{"formula": "NbRu5", "sg": "Cmmm", "case": "(100) surface, 7.6 Å film", "xc": "r2SCAN meta-GGA", "computed E_gap [eV]": 0.00}
{"formula": "Zr₂CuZn₆(0001)", "sg": "P-3m1, No. 164", "case": "11.0 Å slab", "xc": "HSEsol+SOC", "computed E_gap [eV]": 0.00}
{"formula": "V₂CS(11-20)", "sg": "R-3m, No. 166", "case": "9.1 Å slab", "xc": "HSE06 hybrid DFT", "computed E_gap [eV]": 0.00}
{"formula": "ScS(10-10)", "sg": "P6₃/mmc, No. 194", "case": "12.3 Å slab", "xc": "r2SCAN meta-GGA", "computed E_gap [eV]": 0.00, "experiment": "bulk ScS (Fm-3m): band gap = 0 eV (a metal, no gap)"}
{"formula": "Hg₂Zn₈S₂Te₃Se₅", "sg": "C2, No. 5", "xc": "HSE06 hybrid DFT", "computed E_gap [eV]": 1.49}
{"formula": "MnIrCl6", "sg": "C2", "xc": "DFT-LDA", "computed E_gap [eV]": 0.00}
{"formula": "Mg₃Au₂In", "sg": "P4/mmm, No. 123", "xc": "HSE06 hybrid DFT", "computed E_gap [eV]": 0.00}
{"formula": "Mg₃RuPd₂Sn₃(10-10)", "sg": "P-62m, No. 189", "case": "19.7 Å slab", "xc": "HSE06 hybrid DFT", "computed E_gap [eV]": 0.00}
{"formula": "Ag₇In₂Sn", "sg": "Cm, No. 8", "xc": "GAM", "computed E_gap [eV]": 0.00}
{"formula": "VCoPtPd(100)", "sg": "I-4m2, No. 119", "case": "3.7 Å slab", "xc": "PBEsol+SOC", "computed E_gap [eV]": 0.00}
{"formula": "Ti₂GaN", "sg": "R3m, No. 160", "xc": "HISS", "computed E_gap [eV]": 0.00}
{"formula": "NiCu", "sg": "I41/amd", "case": "(001) surface, 8.7 Å film", "xc": "PBEsol+DMFT", "computed E_gap [eV]": 0.00}
{"formula": "Al₂Si₂S₃O₃", "sg": "P1, No. 1", "xc": "BEEF-vdW", "computed E_gap [eV]": 2.67}
{"formula": "Ba₃Ag₂Sn₂(010)", "sg": "C2/m, No. 12", "case": "4.9 Å slab", "xc": "HSE06 hybrid DFT", "computed E_gap [eV]": 0.00}
{"formula": "scheelite GdVO₄(001)", "case": "5.6 Å slab", "xc": "HSE12s", "computed E_gap [eV]": 5.05}
{"formula": "CdTe(010)", "sg": "Pbca, No. 61", "case": "9.2 Å slab", "xc": "r2SCAN meta-GGA", "computed E_gap [eV]": 2.08, "experiment": "bulk CdTe (β, F-43m): band gap = 1.44 eV (300 K)"}
{"formula": "PrSn₂", "sg": "Cmmm, No. 65", "xc": "HSE06 hybrid DFT", "computed E_gap [eV]": 0.00}
{"formula": "Ag₂SnSe₃", "case": "slab model of the (010) surface, thickness ≈ 13 Å, indexed as {110} in the underlying cubic cell", "xc": "r2SCAN meta-GGA", "computed E_gap [eV]": 0.00}
{"formula": "RbCdGeAs2", "sg": "P-1", "xc": "r2SCAN meta-GGA", "computed E_gap [eV]": 1.05}
{"formula": "ScTe4", "case": "(100) film, about 13 Å thick", "xc": "SCAN+rVV10", "computed E_gap [eV]": 0.22}
{"formula": "Nb₂MoWSe₈", "sg": "Pmm2, No. 25", "xc": "r²SCAN+D3(BJ)", "computed E_gap [eV]": 0.00}
{"formula": "TlHgInBr₃Cl₃", "sg": "P1, No. 1", "xc": "LAK", "computed E_gap [eV]": 3.14}
{"formula": "Ca₂Rh₂Sb(100)", "sg": "C2/c, No. 15", "case": "14.4 Å slab", "xc": "optPBE-vdW", "computed E_gap [eV]": 0.00}
{"formula": "Ag₂CuInSe₄(100)", "sg": "I-42m, No. 121", "case": "14.2 Å slab", "xc": "HSE06 hybrid DFT", "computed E_gap [eV]": 0.00}